DFT (PBE) gives the (111) face of Cu [Fm-3m] (4.2-Å-thick slab) a work function of 4.70 eV. When it is measured, the work function is 4.9 eV (single crystal, (111) face, photoemission).
PET-OMat-S (machine-learned potential) predicts that the point defect B(Si) (site 1 of 3) in Ge3Si2Sn [P2] (1/8 substitution) has an energy of substitution of 0.84 eV.
DFT (PBE) gives AlAs5In4 [R3m] (remark: doubtful) an elastic modulus C44 of 23.84 GPa, a ν_H of 0.283, a Vickers hardness predicted by an empirical model of 3.926 GPa, a longitudinal sound velocity v_l (polycrystalline) of 4.130 km/s, a polycrystalline shear wave velocity of 2.271 km/s and a Debye temperature from elastic wave velocities of 247.2 K.
r2SCAN meta-GGA gives a two-dimensional structure of Janus PtSSe [P3m1] (2 ML) (remark: doubtful) an ionisation energy of 5.96 eV.
DFT (PBEsol) predicts that a (111)-cut slab of Al2Pd (approximately 14 Å thick, with Cd on the outermost Al sites) has a work function of 3.87 eV.
DFT (PBEsol) predicts that the (001) surface of pyrite-type SiP2 [Pa-3] (5.7 Å film) has an average nearest-neighbor distance of 2.230 angstrom, a vertical distance between the film's topmost and bottommost nuclei of 4.441 angstrom and a shortest interatomic contact of 2.197 angstrom.
DFT (PBE) predicts that the point defect C(N) in BrNSr2 [R-3m] (1/7 substitution) has a total magnetization of the cell of 1 Bohr magnetons and a maximum spin magnetic moment on a single atom of 0.581 Bohr magnetons.
WC gives the (010) face of AuPdSn8 [C222] (11.7-Å-thick slab) a work function of 4.13 eV.
DFT-LDA gives Cl substituting for S (site 3 of 3) in HfZrS3Se [P3m1] (1 in 12) (remark: doubtful) a total magnetization of the cell of 0.010 Bohr magnetons and a maximum spin magnetic moment on a single atom of 0.001 Bohr magnetons.
r2SCAN meta-GGA gives the (010) face of H4HfZr [C2/m] (5.3-Å-thick slab) a computed energy band gap of 0.00 eV.
SCAN predicts that the (11-20) face of PTa [P-6m2] (6.6-Å-thick slab) has a work function of 4.17 eV.
DFT (PBEsol) predicts that the (100) face of O4SiW [Cmmm] (6.4-Å-thick slab) has a γ_surf of 1.16 J m⁻².
PBE+D3(BJ) gives CuSe [P4/nmm] a heat of formation of -0.03 eV/atom. Experimentally, CuSe (P63/mmc) has a formation enthalpy of -39.5 kJ/mol (298 K).
DFT (PBEsol) gives the (10-10) face of Pt2Si [P-62m] (16.9-Å-thick slab) a work function of 5.21 eV. Experimentally, Pt2Si (I4/mmm) has a work function of 5.17 eV (photoemission in ultrahigh vacuum).
DFT (PBE) predicts that the point defect Bi(Sb) in AsGa3PSb [P3m1] (1/4 substitution) (remark: doubtful: it includes the strain energy of another functional's geometry) has an energy of substitution of 0.60 eV.
rev-vdW-DF2 gives a neutral Ta vacancy in TiTaNb2N4 [P3m1] (32-atom cell, from the pure elements) (remark: doubtful: it includes the strain energy of another functional's geometry) a formation energy of 3.74 eV.